Computed values

DFT (r2SCAN) predicts that the point defect W$_{V}$ in NbVAl$_6$ (space group P4/mmm) (1 in 4) has a density of states within about 0.4 eV of the Fermi level of 0.179 states/eV per atom. rVV10 predicts that V2Sn2S5Se3 (space group Cm) has a volume of 22.6 Å³/atom. DFT-PBEsol gives the neutral point defect V$_{Fe}$ (next to 3 Fe, 8 Ni and 1 Pd) in Fe$_4$PdNi$_5$ (space group Pmmm) (40-atom cell) a density of states within about 0.4 eV of the Fermi level of 0.934 states/eV per atom, a spin polarisation near the Fermi level of -38.91 %, a net spin moment of the cell of 53.48 μB and a largest spin moment on one atom of 2.849 μB. N12 predicts that the point defect Fe$_{Rh}$ in BaRh$_2$P$_2$ (space group I4/mmm) (1 in 10) has a substitution energy of -0.01 eV. DFT (r2SCAN) predicts that a (101)-oriented Nb$_2$Rh surface (space group I4/mcm) (4.0 Å film) has a surface energy of 2.37 J/m2. HISS predicts that a free-standing 2D crystal of CaOBr has an ionization energy of 8.77 eV. DFT-PBEsol predicts that a neutral Fe-on-Ni antisite (site 5 of 5) in Mn2FePdNi8 (space group Amm2) (24-atom cell) has a density of states within about 0.4 eV of the Fermi level of 0.960 states/eV per atom, a spin polarisation near the Fermi level of -4.95 %, a net spin moment of the cell of 30.64 μB and a largest spin moment on one atom of 3.323 μB. DFT (r2SCAN) predicts that vanadium incorporated on the Zr sublattice in ZrNiCu$_4$ (space group F$\bar{4}$3m) (25% V) has a lattice constant a of 6.729 Å, a mean distance from the doped site to its 16 nearest neighbours of 2.766 Å and a change in volume per atom of -2.067 %. MS1 gives the (0001) surface of YBiO3 (space group R-3) (19.7 Å film) an ionization energy of 6.18 eV. DFT (LDA) predicts that a (001)-oriented Ta$_2$Cr surface (space group I4/mmm) (19.3 Å film) has a work function of 4.40 eV. DFT-PBEsol gives a neutral Al vacancy (8-fold site) in Al2 Co2 Cu2 Hf1 Ti1 (space group P-4m2) (pure-element reservoirs, 32-atom supercell) a defect formation energy of 3.48 eV. r2SCAN+rVV10 predicts that Fe5Ir (space group P4/mmm) has a volume of 12.2 Å³/atom. DFT-PBEsol predicts that a (10$\bar{1}$0)-oriented HfNi$_3$Ge$_2$ surface (space group P6$_3$/mmc) (3.5 Å film) has a surface energy of 1.87 J/m2. r2SCAN+D3(BJ) predicts that a neutral Na interstitial in NaSrVF6 (space group P312) (27-atom cell, from the pure elements) has a defect formation energy of -1.19 eV. MACE-MPA-0 (machine-learned potential) predicts that the (100) surface of SrCuGa2Al (space group I-4m2) (4.2 Å film) has a surface energy of 0.82 J/m2. optPBE-vdW gives Y2RhAl8 (space group P4/mmm) (remark: doubtful: it includes the strain energy of another functional's geometry) an energy of formation of -0.57 eV/atom. MACE-MPA-0 (machine-learned potential) predicts that KMnSbI$_6$ (space group P312) has an energy of formation of -0.81 eV/atom. DFT (r2SCAN) gives the point defect Ge$_{Ga}$ in InGa$_2$Al$_3$P$_6$ (space group P1) (1 in 6) a calculated widest gap near the Fermi level of 1.653 eV and a calculated gap between filled and empty levels of 0.000 eV. DFT-PBEsol predicts that a (010)-oriented Tl$_2$ZrSe$_3$ surface (space group P2$_1$/m) (4.0 Å film) has a surface energy of 0.30 J/m2. TASK predicts that a thin (101)-oriented layer of CaCoSb$_2$ (about 8 Å thick (on the ordered crystal's own axes)) has a density of states within about 0.2 eV of the Fermi level of 0.555 states/eV per atom and a spin polarisation near the Fermi level of -15.36 %. MS0 gives the point defect S$_{Fe}$ in LiLa$_2$FeO$_6$ (space group R$\bar{3}$) (1 in 4) (remark: not the ground state; doubtful: it includes the strain energy of another functional's geometry) a substitution energy of 0.48 eV. AM05 gives a neutral Ge vacancy in Hf2SnGeO8 (space group Pmmm) (48-atom cell) a net spin moment of the cell of 3.999 μB and a largest spin moment on one atom of 0.598 μB. rev-vdW-DF2 gives Bi4STe2Se3 (space group Cm) an energy of formation of -0.33 eV/atom. HSEsol gives a (010)-oriented GaAl$_4$P$_4$As surface (space group Cm) (3.9 Å film) an electron affinity of 3.57 eV. vdW-DF-C09 predicts that Mn$_3$Fe$_3$Ga$_2$ (space group Pmmm) has a density of states within about 0.4 eV of the Fermi level of 0.910 states/eV per atom, a spin polarisation near the Fermi level of 15.58 % and a largest spin moment on one atom of 2.026 μB. hybrid DFT (HSE06) gives the (11-20) surface of RbNbCl6 (space group R-3) (14.1 Å film) a surface energy of 0.02 J/m2. hybrid DFT (HSE06) predicts that the (101) surface of NbPd2Al3 (space group P4/mmm) (11.3 Å film) has a work function of 4.52 eV. DFT-PBEsol gives a (010)-oriented La$_8$AgSn$_2$ surface (space group C2/m) (8.0 Å film) a density of states within about 0.2 eV of the Fermi level of 1.346 states/eV per atom. DFT (r2SCAN) gives a free-standing 2D crystal of SrPb$_2$O$_2$Cl$_2$ (space group C2/m) (1 layer) a mean electron mass of 0.52 m_e. MACE-MPA-0 (machine-learned potential) gives the point defect Sn$_{Te}$ in PtTe (space group R$\bar{3}$m) (1 in 14) (remark: doubtful: it includes the strain energy of another functional's geometry) a substitution energy of 0.15 eV. r2SCAN+D3(BJ) predicts that a (100)-oriented V$_2$Pd surface (space group P4/nmm) (7.4 Å film) (remark: doubtful) has a net moment of 0.51 μB/atom. DFT-PBEsol gives the (100) surface of UO3 (space group P212121) (7.8 Å film) a calculated smallest direct gap of 1.702 eV. Experiment gives bulk UO3 (P21) a band gap of 2.17 eV (experimental value quoted from Idriss).